Simulation summary

tetragonal InNaO (P4/mmm), biaxially strained by +2.4% in the (001) plane; PBE+rVV10L; volume: 17.9 Å³/atom
t-Te, [1$\bar{1}$00] axis strained uniaxially by -3%; PBE+D3(BJ); volume: 31.6 Å³/atom; vs measured: unstrained Te (P3121): volume 34.00 Å³/atom (diffraction)
hexagonal CaMgCuS$_3$ (P$\bar{6}$), [0001] axis strained uniaxially by +2%; MACE-MPA-0 (machine-learned potential); volume: 21.4 Å³/atom
Ti7CN6 (R-3m); DFT (r2SCAN); volume: 9.6 Å³/atom
Sc2GaN3 (Immm); DFT-PBE; volume: 11.0 Å³/atom
GeSi3 (P-4m2); revPBE; volume: 21.6 Å³/atom
cubic CsTlF$_3$ (Fm$\bar{3}$m), biaxially strained by -2% in the (001) plane; PET-MAD-S 1.6 (machine-learned potential); volume: 21.2 Å³/atom
orthorhombic SrPbHf$_2$O$_6$ (Amm2); DFT-PBEsol; volume: 13.8 Å³/atom
rhombohedral CoBi$_2$Te$_4$ (R$\bar{3}$m); DFT (LDA) (remark: doubtful); volume: 27.5 Å³/atom
SrRuO3 (I4/mcm), +3% uniaxial strain along [110]; DFT-PBE; volume: 12.6 Å³/atom; vs measured: unstrained SrRuO3 (Pnma): volume 12.08 Å³/atom (diffraction)
Cr2HfTiN4 (P2/m); DFT-PBE; volume: 9.7 Å³/atom
Ag3Al5 (P4/mmm), +2% biaxial strain in the (001) plane; EAM (force field); volume: 16.9 Å³/atom
cubic Au$_4$InSb (F$\bar{4}$3m), at a pressure of 8 GPa; DFT-PBEsol; volume: 19.0 Å³/atom
cubic Ca$_3$SnS (Pm$\bar{3}$m); AM05; volume: 28.9 Å³/atom
MnTe (P63/mmc), +2.4% biaxial strain in the (0001) plane; DFT (LDA); volume: 22.0 Å³/atom; vs measured: unstrained MnTe (Fm-3m): volume 26.73 Å³/atom (diffraction)
Co2TiRuSi8 (Pmm2); DFT (r2SCAN); volume: 14.0 Å³/atom
B1 LiF; DFT-PBE; volume: 8.5 Å³/atom; vs measured: volume 8.17 Å³/atom (diffraction)
cubic CrSi (F$\bar{4}$3m); DFT-PBE; volume: 20.5 Å³/atom; vs measured: CrSi (P213): volume 12.33 Å³/atom (diffraction)
tetragonal Na$_4$CuFeF$_8$ (I4/mcm); PBE+U; volume: 14.1 Å³/atom
trigonal PdAu$_6$AgIn$_2$ (P3m1); DFT-PBE; volume: 20.7 Å³/atom
rhombohedral In$_2$TeS (R$\bar{3}$m); DFT-PBE; volume: 26.9 Å³/atom
hexagonal Sc$_2$F$_3$Cl$_3$ (P$\bar{6}$m2); DFT-PBEsol; volume: 15.3 Å³/atom
orthorhombic PbGeSSe (Pmc2$_1$), biaxially strained by -1% in the (010) plane; PET-OMAD-S (machine-learned potential); volume: 23.5 Å³/atom
Nb2WMo (Pmm2), at 16 GPa; WC; volume: 15.6 Å³/atom
monoclinic Ge$_3$C (Cm); DFT-PBE; volume: 17.7 Å³/atom
rock-salt PbTe (Fm-3m); DFT (LDA); volume: 32.7 Å³/atom; vs measured: volume 33.61 Å³/atom (298 K, diffraction)
In2O (Pn-3m); PBE+SOC; volume: 23.2 Å³/atom
cubic Y$_4$PTe$_3$ (Pm$\bar{3}$m); PET-MAD-S 1.6 (machine-learned potential); volume: 27.6 Å³/atom
monoclinic In$_3$Ga$_2$Al$_3$P$_8$ (Cm), biaxially strained by -1.5% in the (001) plane; DFT-PBEsol; volume: 21.6 Å³/atom
NbTeF2 (P4/mmm), +3.6% biaxial strain in the (001) plane; DFT (LDA); volume: 22.5 Å³/atom
tetragonal SnF$_2$ (P4$_1$2$_1$2), biaxially strained by -1% in the (110) plane; CHGNet 0.3.0 (machine-learned potential); volume: 18.4 Å³/atom; vs measured: unstrained SnF2 (P212121): volume 18.11 Å³/atom (diffraction)
Mg3ScAg4 (Im-3m); DFT (LDA); volume: 17.5 Å³/atom